Simulation summary

At the DFT-LDA level, MgPbAl4O8 [F-43m] (on the lattice of MgCdAl4O8) shows a calculated E_gap of 2.14 eV. According to GGA-PBE, Ni3PtSi4 [Pmc21, #26] has a calculated E_gap of 0.00 eV. At the GW (G0W0 from PBE) level, GaN2Y [Pmc21, #26] shows a calculated E_gap of 1.90 eV. At the HSE06@PBE level, β-GaHO2 (-1% (001) biaxial strain) shows a calculated E_gap of 5.29 eV. When GaHO2 (Pnma) is measured, the band gap is 4.9 eV (nanostructure, UV-vis absorption). According to GW (G0W0 from LDA), NaSnN [P63mc] has a calculated E_gap of 1.72 eV. According to HSE03, CsI6RbSn [F-43m, #216] has a calculated E_gap of 0.49 eV. According to RPBE, perovskite strontium cobaltite (-1% (001) biaxial strain) has a calculated E_gap of 0.00 eV. According to GGA-PBEsol, cubic Laves phase MgZn2 (input symmetry: R32, No. 155) has a calculated E_gap of 0.00 eV. Experiment gives MgZn2 (P63/mmc) a band gap of 0 eV (metallic, no gap). At the DFT-LDA level, CoFeNi [Imm2, #44] (uniaxially strained by +1% along [010]) shows a calculated E_gap of 0.00 eV. According to GGA-PBE, Mo6S8Sn Chevrel phase (-0.8% (10-10) biaxial strain) has a calculated E_gap of 0.00 eV. When unstrained Mo6S8Sn (R-3) is measured, the band gap is 0 eV (a metal, no gap). At the PBEsol+D3(BJ) level, AlIn2N3 [Cmc21, #36] (external pressure of 5 GPa) shows a calculated E_gap of 0.79 eV. At the GGA-PBE level, ordered Si0.5Ge0.5 [Cc, #9] shows a calculated E_gap of 0.56 eV. When Si0.5Ge0.5 (alloy, amorphous) is measured, the optical gap is 1.45 eV (film, hydrogenated a-Si,Ge:H, about 50 at.% Ge, glow discharge, Tauc plot).